First-principles data

## Ti2AlN in #12
HSE06 results
volume: 13.0 Å³ per atom

## orthorhombic Ag3Sn, (001) biaxial strain, ε = +1%
HSE06 results
volume: 19.2 Å³ per atom
observed: unstrained Ag3Sn (Pmmn): volume = 18.49 Å³/atom (diffraction)

## KSePS in Cc
PBEsol results
volume: 28.1 Å³ per atom

## SnB2TiS6 in R-3, +1% biaxial strain in the (0001) plane
PET-OMat-S (machine-learned potential) results
volume: 20.5 Å³ per atom

## RuCu2Ti in #216
HSE06 results
volume: 13.3 Å³ per atom

## NbCoSi in F-43m
LDA results
volume: 14.1 Å³ per atom

## Hf3TaCN3 in #71
PBEsol results
volume: 11.3 Å³ per atom

## CaNiPd in #74
PET-OMat-S (machine-learned potential) results
volume: 17.3 Å³ per atom

## MoN2F4 in #2, P = 2 GPa
r²SCAN+rVV10 results
volume: 14.0 Å³ per atom

## MgLi4P2 in #136
r²SCAN results
remark: doubtful: two programs disagree under PBEsol
volume: 15.1 Å³ per atom

## LuAgO in #129
AM05 results
volume: 16.9 Å³ per atom

## Sr2CaS3 in #164
r²SCAN results
volume: 26.0 Å³ per atom

## HfAl2 in #65
r²SCAN results
volume: 17.5 Å³ per atom

## Ag4SnIn in #123
r²SCAN+SOC results
volume: 19.5 Å³ per atom

## HfPd4Au in #216
BLYP results
volume: 17.7 Å³ per atom

## MnScAlS2Se2 in #1
r²SCAN results
volume: 25.8 Å³ per atom